First-principles data

When zirconium germanate in No. 88 (+1.5% biaxial strain in the (001) plane) is calculated with DD-r²SCANH, the theoretical direct gap Eg,dir is 6.543 eV.
We ran DFT (PBEsol) on Au2HgCl2Br2 in C2 and found that its theoretical direct gap Eg,dir is 1.743 eV.
We ran HSE06 hybrid DFT on Fr2CsH3 in I4/mmm (on the lattice of Fr2RbH3) and found that its theoretical direct gap Eg,dir is 2.871 eV.
When MgHgZn₂Te₄ in No. 156 (-3% biaxial strain in the (0001) plane) is calculated with PBEsol+D3(BJ), the theoretical direct gap Eg,dir is 0.340 eV.
When CdHgZnSe3 in Cm is calculated with DD-r²SCANH, the theoretical direct gap Eg,dir is 1.220 eV.
We ran HSE06 hybrid DFT on AgGa₃P₂Se₂ in No. 115 and found that its theoretical direct gap Eg,dir is 1.637 eV.
When Ca₃SSe₂ in No. 164 (at 2 GPa) is calculated with HSE06 hybrid DFT, the theoretical direct gap Eg,dir is 3.949 eV.
When HfSe₂Br₂ in No. 12 is calculated with GW (G0W0 from PBEsol), the theoretical direct gap Eg,dir is 2.386 eV.
We ran r2SCAN meta-GGA on BeZn₄S₅ in No. 119 and found that its theoretical direct gap Eg,dir is 3.099 eV.
We ran HSE06 hybrid DFT on Cs₃RbCl₄ in No. 65 and found that its theoretical direct gap Eg,dir is 6.139 eV.
We ran HSE06 hybrid DFT on LaPdAs in No. 216 and found that its theoretical direct gap Eg,dir is 1.465 eV and its directional harmonic mean hole mass ⟨1/mh*⟩⁻¹ is 0.174 m_e.
When PoSe₂ in No. 12 is calculated with rVV10 (remark: doubtful: the gap is so narrow that the bands may be crossed or inverted), the theoretical direct gap Eg,dir is 0.254 eV.
We ran optB86b-vdW on K₃InBr₄ in No. 139 and found that its theoretical direct gap Eg,dir is 2.476 eV.
When rhombohedral BiAlO₃ in No. 161 (+1.6% biaxial strain in the (11-20) plane) is calculated with HSE06 hybrid DFT, the theoretical direct gap Eg,dir is 4.173 eV.
When TiGeO₄ in No. 88 is calculated with DFT (PBEsol), the theoretical direct gap Eg,dir is 2.685 eV.
When ScInAu₂O₆ in No. 10 is calculated with GW (G0W0 from HSE06), the theoretical direct gap Eg,dir is 2.927 eV.
We ran HSE06 hybrid DFT on ScInAl2O6 in P-3m1 (at 8 GPa) and found that its theoretical direct gap Eg,dir is 5.172 eV.
When GeSi3 in Pmmn (+3% biaxial strain in the (001) plane) is calculated with HSE06 hybrid DFT, the theoretical direct gap Eg,dir is 0.861 eV.
When RbBrF₂ in No. 194 (+2% biaxial strain in the (0001) plane, other dimensions held) is calculated with HISS, the theoretical direct gap Eg,dir is 5.550 eV, the strain energy Es is 1.975 meV atom⁻¹ and the average of the two in-plane principal stresses (tension taken as positive) is 0.544 GPa.
We ran r2SCAN meta-GGA on Ca₂OSe in No. 122 and found that its theoretical direct gap Eg,dir is 3.515 eV.
We ran HSE06 hybrid DFT on Al₃As₂Sb in No. 44 and found that its theoretical direct gap Eg,dir is 1.706 eV.
When CsK₂Cl₃ in No. 164 (on the lattice of CsK2Br3) is calculated with N12, the theoretical direct gap Eg,dir is 4.813 eV.
When RbK₃Zn₂As₂H₂ in No. 6 is calculated with GW (G0W0 from PBEsol), the theoretical direct gap Eg,dir is 2.651 eV.
When scandium(III) sulfide in No. 11 is calculated with HSE06 hybrid DFT, the theoretical direct gap Eg,dir is 2.421 eV. Experiment gives Sc2S3 (Fddd) a band gap of 2.8 eV.
When LiNbOsSi in No. 216 is calculated with HSE03, the theoretical direct gap Eg,dir is 2.058 eV and the directional harmonic mean hole mass ⟨1/mh*⟩⁻¹ is 0.447 m_e.
We ran LDA (VWN) on KSrI₃ in No. 63 (at 4 GPa) and found that its theoretical direct gap Eg,dir is 3.575 eV.
When Al₃N₂P in No. 119 is calculated with HSE06 hybrid DFT, the theoretical direct gap Eg,dir is 1.454 eV, the GH is 81.80 GPa, the polycrystalline Young's modulus (Hill) is 208.5 GPa, the second-order elastic constant C11 is 296.1 GPa, the second-order elastic constant C12 is 59.52 GPa and the second-order elastic constant C13 is 126.8 GPa.
When magnesium orthovanadate in No. 64 (+1% biaxial strain in the (100) plane) is calculated with DSH, the theoretical direct gap Eg,dir is 6.803 eV. In experiments on unstrained Mg3V2O8 (Cmce), the optical gap is 3.85 eV (fundamental absorption boundary, optical absorption).
When HgZn₃Se₃Te in No. 156 is calculated with M06-SX, the theoretical direct gap Eg,dir is 0.343 eV.
We ran N12 on pyrite-type tin dioxide in No. 205 (+0.5% uniaxial strain along [111]) and found that its theoretical direct gap Eg,dir is 1.129 eV. Measurements on unstrained SnO2 (P42/mnm) find a band gap of 3.5 eV (approximate).
When aluminum phosphide in No. 136 is calculated with evGW@r²SCAN, the theoretical direct gap Eg,dir is 3.033 eV. Measurements on AlP (F-43m) find a smallest direct gap of 3.6 eV (298 K).
When strontium plumbate in No. 148 is calculated with HSE06 hybrid DFT, the theoretical direct gap Eg,dir is 3.100 eV. Measurements on SrPbO3 (Pnma) find a band gap of 1.76 eV (optical).